According to Boltzmann equation in r2SCAN, NaGaTe2 (I4/mcm, No. 140) has an average relative linewidth ⟨Γ/ω⟩ at 300 K from the r2SCAN phonon Boltzmann equation of 10.00 %. According to r²SCAN, a (11-21)-oriented Pd4Cu3Al2 surface (P-3m1, No. 164) has an electron work function of 4.51 eV. Measurements on K4CdAs2 (R-3m) find a volume of 38.42 Å³/atom (diffraction). At the HSE06+D3 level, K4CdAs2 (R-3m, No. 166) shows a V/N of 36.0 Å³ per atom. According to r2SCAN+rVV10, quasi-harmonic to first order, Sb3Te2 (P-3m1, No. 164) has an orientationally averaged coefficient of linear thermal expansion α at 300 K from r2SCAN with van der Waals interactions of 15.2 10⁻⁶/K, an average linear thermal expansion coefficient from 300 to 1000 K calculated with r2SCAN of 15.1 10⁻⁶/K, a Grüneisen γ (300 K, r²SCAN) of 1.10 and a (∂P/∂T)_V at 300 K (r2SCAN) of 1.40 MPa/K. According to r²SCAN, Sr4(CN2)N2 (Pnma, No. 62) has a density of 4.12 g/cm^3, an energy relative to the most stable decomposition products of -9 meV per atom and an E_coh of 4.61 eV per atom. At the r2SCAN+rVV10 level, Au2O(SeO3)2 (Pba2, No. 32) shows a modulus of rigidity of 17 GPa and an E of 46 GPa. At the r²SCAN level, Zr3NbC4 (Pm-3m) shows a modulus of rigidity of 190 GPa and an E of 454 GPa. According to r²SCAN, ordered Hf0.5Ti2.5C2 (Cm, No. 8) has a second-largest principal plasma energy ħω_p as a fraction of the largest of 0.96, a total solar absorptance of a smooth, flat surface of 51 %, a visible light transmission (VLT) at 10 nm film thickness of 32 %, a localized surface plasmon resonance quality factor −ε1/ε2 at 633 nm of 0.00, a reflectivity R(λ = 633 nm) of 46 % and a polarised reflectance contrast ΔR at 633 nm of 7 points. Measurements on NaNbO3 (Pbcm) find a formation enthalpy of -1315.9 kJ/mol (298 K). At the HSE06+D3 level, ilmenite sodium niobate shows an E_form of -2.60 eV per atom. At the r²SCAN level, Ba2Lu2O5 (Ima2, No. 46) shows an E_form of -3.35 eV per atom. At the HSE06 level, SrPdTeO6 (P312, No. 149) shows a theoretical direct gap Eg^dir of 3.50 eV. According to r²SCAN, Y2CS (R-3m, No. 166) has a net spin moment of 0.00 μB per atom. At the r²SCAN level, a (131)-oriented Fe2Co3Si surface (Cmmm, No. 65) shows an electron work function of 4.82 eV. At the revTPSS level, FeCo3Al2 (P-3m1, No. 164) shows a net spin moment of 0.83 μB per atom. According to HSE06, Na3ScF6 (P21/c) has a theoretical band gap of 9.37 eV. According to HSE06, delafossite CuRhO2 (R-3m, No. 166) (temperature: 300) has a lattice thermal conductivity along the most conductive direction at 300 K from the Boltzmann transport equation with HSE06 of 114.13 W/(m K), an orientation-averaged phonon thermal conductivity at 300 K excluding phonon-isotope scattering (BTE with the HSE06 hybrid functional) of 113.51 W/(m K), a four-phonon scattering fraction for heat-carrying phonons at 300 K (BTE, HSE06) of 14.1 %, a phonon mean free path at 50% cumulative lattice thermal conductivity at 300 K (BTE, HSE06) of 143.7 nm, an aa component of the lattice thermal conductivity tensor at 300 K (phonon Boltzmann equation, DFT-HSE06) of 114.13 W/(m K) and a phononic thermal conductivity κph parallel to the crystallographic b axis at 300 K from the BTE at the HSE06 level of 114.13 W/(m K). According to r2SCAN+U, MgV4O9 (P4/n, No. 85) has a r2SCAN+U BTE phonon MFP at 50% thermal conductivity accumulation at 300 K of 1.5 nm and a four-phonon contribution to the total scattering rate of heat-carrying phonons at 300 K (BTE, r2SCAN+U) of 19.3 %. At the r²SCAN level, lithium indium molybdate (C2/c, No. 15) shows a highest principal lattice thermal conductivity (LTC) at 300 K from an r2SCAN phonon BTE calculation of 4.50 W/(m K). According to r²SCAN, Sc4Mg3Cu (P4/mmm, No. 123) has an E_form of -0.08 eV per atom. Experimentally, As2Te3 (monoclinic, C2/m) has a band gap of 1.0 eV (0 K). According to r2SCAN+rVV10, β′-arsenic tritelluride has a theoretical band gap of 0.40 eV. According to r²SCAN, Dy5Co2Au (I4/mcm, No. 140) has a V/N of 23.0 Å³ per atom. At the isotropic Eliashberg theory in r2SCAN level, Nb4CoP (P4/mcc) shows a Tc (isotropic Migdal–Eliashberg) of 2.7 K. According to r²SCAN, Sc3Ir2 (I4/mmm, No. 139) has a V/N of 19.0 Å³ per atom. At the r2SCAN+rVV10 level, Ho2InTe (Fm-3m, No. 225) shows an E_form of -0.72 eV per atom. At the HSE06 level, YAlN2 (Pna2_1, No. 33) shows a theoretical direct gap Eg^dir of 3.59 eV and a theoretical fundamental gap including spin–orbit effects of 3.50 eV. According to r²SCAN, a (111)-oriented HfPtAu surface (P4/nmm, No. 129) has a surface energy σ of 1.68 J/m^2. According to r²SCAN, a (010)-oriented Cu2SnSe2S surface (Cmc2_1, No. 36) has an electron work function of 5.11 eV. According to r2SCAN+U, the (241) surface of Gd2MoO6 (C2/c) has a surface energy σ of 0.97 J/m^2. According to HSE06 with spin-orbit coupling, Sc2SnTe4 (R-3m) has a bandgap calculated using HSE06 with SOC of 0.56 eV, an E_inv (HSE06, negative for inverted bands) of 0.97 eV and a topological gap (HSE06) of 0.00 eV. At the Boltzmann equation in r2SCAN+rVV10 level, As2TeSe2 (C2/m, No. 12) shows a ratio of coherence conductivity κc to total lattice thermal conductivity κL at 300 K (BTE with the r2SCAN functional) of 11.69 %, a ratio of largest to smallest principal lattice thermal conductivity at 300 K from the phonon Boltzmann equation at the r²SCAN level of 5.06, a lattice thermal conductivity along the least conductive direction at 300 K (BTE, r2SCAN) of 0.54 W/(m K), an average relative linewidth ⟨Γ/ω⟩ at 300 K from the r2SCAN phonon Boltzmann equation of 5.06 % and a lattice thermal conductivity (κxx + κyy + κzz)/3 at 300 K (r2SCAN, BTE) of 1.38 W/(m K). At the r2SCAN+U level, NiGaCrO4 (P4_122, No. 91) (remark: without scattering by spins) shows a lattice thermal conductivity along the a axis at 300 K from the Boltzmann transport equation with r2SCAN+U of 47.05 W/(m K), a b-axis lattice thermal conductivity κl at T = 300 K from Boltzmann transport theory at the r²SCAN+U level of 47.05 W/(m K), a phonon thermal conductivity in the c direction at 300 K from the BTE with r2SCAN+U force constants of 46.37 W/(m K), a lattice thermal conductivity along the most conductive direction at 300 K (BTE, r2SCAN+U) of 47.05 W/(m K) and an average lattice thermal conductivity of the isotopically pure crystal at 300 K (BTE, r2SCAN+U) of 47.79 W/(m K). At the r2SCAN+rVV10 level, AgCuZnSnTe4 (I-4, No. 82) shows a net spin moment of 0.00 μB per atom.